Within HSE06 hybrid DFT, MoRhAl intermetallic (I4mm) is found to have a mean atomic volume of 14.0 Å³ per atom. Within PET-OMAD-S (machine-learned potential), Ti2Ag intermetallic (I4/mmm) is found to have a mean atomic volume of 16.5 Å³ per atom. ordered Ba0.5Sr0.5O4 (C2) was studied in HSE06 hybrid DFT, where its mean atomic volume equals 13.4 Å³ per atom. Within r2SCAN+D3(BJ)-ATM, VRuPtAu intermetallic (Pmmm) (-3% biaxial strain in the (100) plane) (remark: doubtful) is found to have a mean atomic volume of 14.4 Å³ per atom. Measurements on Si (Fd-3m) at ambient pressure find a volume of 20.02 Å³/atom (298 K, diffraction). silicon (P21/m) (at 4 GPa) was studied in r2SCAN meta-GGA, where its mean atomic volume equals 19.9 Å³ per atom. In2AlP2Sb (P3m1) was studied in r2SCAN meta-GGA, where its mean atomic volume equals 26.9 Å³ per atom. When LaAg2Si2 (I4/mmm) is measured, the volume is 19.63 Å³/atom (diffraction). Within SOGGA11, LaAg2Si2 (I4/mmm) is found to have a mean atomic volume of 20.6 Å³ per atom. Experimentally, KTaO3 (Pm-3m) has a volume of 12.69 Å³/atom (298 K, diffraction). Within PET-MAD-S 1.6 (machine-learned potential), KTaO3 (Pm-3m) is found to have a mean atomic volume of 12.7 Å³ per atom. Within rVV10, ordered GaSBr0.5I0.5 (Pmm2) is found to have a mean atomic volume of 25.6 Å³ per atom. the hafnium titanium aluminum carbide Hf2TiAlC4 (Pmmm) was studied in vdW-DF2, where its mean atomic volume equals 12.1 Å³ per atom. Within GGA-PBEsol, the lead aluminum tantalum oxide Pb2AlTaO6 (Fm-3m) (-2% biaxial strain in the (001) plane) is found to have a mean atomic volume of 11.8 Å³ per atom. Within r2SCAN meta-GGA, the manganese indium germanide Mn2InGe (P4/mmm) (remark: doubtful: it relaxed to a cell whose proportions differ from the given one's by over 8%) is found to have a mean atomic volume of 17.1 Å³ per atom.